{"compound": "CuAlAs₂P₂", "space_group": "C2", "method": "MACE-MPA-0 (machine-learned potential)", "volume per atom [Å^3/atom]": 19.4}
{"compound": "inverse trirutile WV₂O₆", "method": "PBE+U", "maximum atom-resolved spin moment [μB]": 1.900, "expt.": "ordered moment 0.9 μB (for V, neutron powder diffraction)"}
{"compound": "LaAgO2", "space_group": "P63/mmc", "system": "at 5 GPa", "method": "PBE", "remark": "doubtful", "optical anisotropy Δn (n_e − n_o)": -0.066}
{"compound": "W₄S₃Te₅", "space_group": "P3m1", "method": "rVV10", "density [g/cm³]": 8.761, "mean NN distance [Å]": 2.615, "lattice parameter a [Å]": 3.445, "average of the 6 shortest interatomic distances from the W site [Å]": 2.651}
{"compound": "YScIn2O6", "space_group": "R3", "method": "mBJ", "hole conductivity effective mass (directional harmonic mean) [m_e]": 1.847}
{"compound": "Pb₂ZrSnO₆", "space_group": "Fm3̄m", "method": "r2SCAN", "density [g/cm³]": 8.555, "mean NN distance [Å]": 2.221, "lattice parameter a [Å]": 8.239, "average of the 12 shortest interatomic distances from the Pb site [Å]": 2.913}
{"compound": "ReMn₂Cu₃Al₆", "space_group": "C2/m", "method": "LDA", "DOS near E_F (about ±0.4 eV) [states/eV per atom]": 0.566, "spin polarization P close to the Fermi level [%]": -29.45, "maximum atom-resolved spin moment [μB]": 2.170}
{"compound": "Nb₂AsP", "space_group": "Cc", "method": "r2SCAN", "volume per atom [Å^3/atom]": 16.7}
{"compound": "MoSeS", "space_group": "C2/m", "system": "-2% biaxial strain in the (100) plane", "method": "LDA", "volume per atom [Å^3/atom]": 17.8}
{"compound": "CeFeRuP₂", "space_group": "I4̄m2", "method": "PET-OMat-S (machine-learned potential)", "bulk modulus B_0 [GPa]": 124}
{"compound": "Fe₃GaO₆", "space_group": "R3", "system": "+0.5% biaxial strain in the (0001) plane", "method": "MACE-MPA-0 (machine-learned potential)", "volume per atom [Å^3/atom]": 10.7}
{"compound": "2H-SiC", "space_group": "P6₃mc", "system": "+1% biaxial strain in the (11-20) plane", "method": "PBEsol", "strain-induced change in total energy [meV/atom]": 3.097, "half-trace of the in-plane stress tensor (compression negative) [GPa]": 5.392}
{"compound": "SnTi₂MoS₈", "space_group": "P3m1", "method": "PBE+D3(BJ)", "DOS near E_F (about ±0.4 eV) [states/eV per atom]": 0.270}
{"compound": "perovskite YCrO₃", "system": "+2% biaxial strain in the (100) plane, other dimensions held", "method": "revTPSS", "remark": "not the ground state", "hole conductivity effective mass (directional harmonic mean) [m_e]": 2.598, "maximum atom-resolved spin moment [μB]": 2.785, "expt.": "unstrained YCrO3 (Pnma): ordered moment 2.96 μB (for Cr, 4.2 K)"}
{"compound": "Si2GeO6", "space_group": "C222", "system": "+2% uniaxial strain along [100], other dimensions held", "method": "PBEsol", "axial stress under uniaxial loading (tensile positive) [GPa]": 3.760}
{"compound": "wurtzite AlSb", "method": "PET-OMat-S (machine-learned potential)", "remark": "without LO-TO splitting", "top zone-centre optical mode [1/cm]": 309, "expt.": "AlSb (F-43m): highest zone-centre phonon 319 cm⁻¹ (infrared reststrahlen reflectivity)"}